Calculated properties

Within PBE+U, Ni2 O8 Se3 in C2/c is found to have a magnetic moment per atom of 0.00 μB/atom.
Fe2 Ni1 O6 Sr3 in P4/mmm was studied in PBE, where its magnetic moment per atom equals 0.60 μB/atom.
Within PBEsol, Fe5Pt3Ni4 in Pm (+2.4% biaxial strain in the (001) plane) is found to have a magnetic moment per atom of 1.46 μB/atom.
KNaFeF4 in Amm2 was studied in r²SCAN, where its magnetic moment per atom equals 0.00 μB/atom.
In the lab, Co0.5Mn0.5B (alloy, Pnma) shows a saturation moment per atom of 0.4245 μB (VSM). Within PBE, B2 Co1 Mn1 in P21/m is found to have a magnetic moment per atom of 0.47 μB/atom.
ferric vanadate (FeVO4) in Cmcm was studied in r²SCAN, where its magnetic moment per atom equals 0.83 μB/atom.
Ba2SnRuO6 in Fm-3m was studied in PBEsol, where its magnetic moment per atom equals 0.21 μB/atom.
Within LDA, PtMn3 in Pm-3m (remark: not the ground state) is found to have a magnetic moment per atom of 0.26 μB/atom.
As measured, unstrained FePt (L1_0, P4/mmm) has a saturation moment per atom of 1.7 μB (approximate value, magnetometry). Within PBEsol, iron platinum (FePt) in Imm2 (+3.6% shear strain between [100] and [010]) is found to have a magnetic moment per atom of 1.58 μB/atom.
Within r²SCAN, MnHfSi in Cmcm is found to have a magnetic moment per atom of 0.71 μB/atom.
Ca1 O6 Ru2 Sr1 in Imm2 was studied in LDA, where its magnetic moment per atom equals 0.10 μB/atom.
Ba2 O6 Ru1 Ti1 in Amm2 (+1.5% biaxial strain in the (001) plane) was studied in PBEsol+U (remark: doubtful), where its magnetic moment per atom equals 0.03 μB/atom.
Within PBE, CsCrP2Se7 in C2 (+1% uniaxial strain along [100], other dimensions held) is found to have a magnetic moment per atom of 0.27 μB/atom.
Within PBE, Sr2ZrRuO6 in C2/m (-0.75% uniaxial strain along [100]) is found to have a magnetic moment per atom of 0.20 μB/atom.
Within PBEsol, Cu1 K1 N2 V1 in P-4m2 (-1% uniaxial strain along [110]) is found to have a magnetic moment per atom of 0.15 μB/atom.
Experiment gives FeSi (phase not stated) a saturation moment per atom of 0.1 μB (5 K, disordered alloy, per Fe atom, magnetisation measurements). iron monosilicide (FeSi) in Fm-3m was studied in LAK (remark: not the ground state), where its magnetic moment per atom equals 1.26 μB/atom.
cesium manganese iodide (CsMnI3) in P63/mmc (-3.6% biaxial strain in the (0001) plane) was studied in PBE+U, where its magnetic moment per atom equals 0.00 μB/atom.
Al3 Cr1 O8 Sr2 in P21 was studied in r²SCAN, where its magnetic moment per atom equals 0.21 μB/atom.
Hf1 O6 Ru1 Sr2 in I4/m (+2% biaxial strain in the (100) plane, other dimensions held) was studied in RPBE, where its magnetic moment per atom equals 0.20 μB/atom.
Mn1 O4 Pb1 in Cmmm was studied in HSE06, where its magnetic moment per atom equals 0.50 μB/atom.
Cr2 La2 O9 Si1 in C2/m was studied in r²SCAN, where its magnetic moment per atom equals 0.29 μB/atom.
Within rSCAN, Ir4 Mo2 Nb1 Si4 Ta1 in Pm is found to have a magnetic moment per atom of 0.12 μB/atom.
Co3 Ni1 Sn2 in Amm2 was studied in TPSS, where its magnetic moment per atom equals 0.46 μB/atom.
Experiment gives unstrained Fe0.25Co0.25Ni0.25Pt0.25 (alloy, Fm-3m) a saturation moment per atom of 1.464 μB (magnetization isotherm at 50 K). Co1 Fe1 Ni1 Pt1 in Pmmm (-2% biaxial strain in the (001) plane) was studied in PBEsol, where its magnetic moment per atom equals 1.38 μB/atom.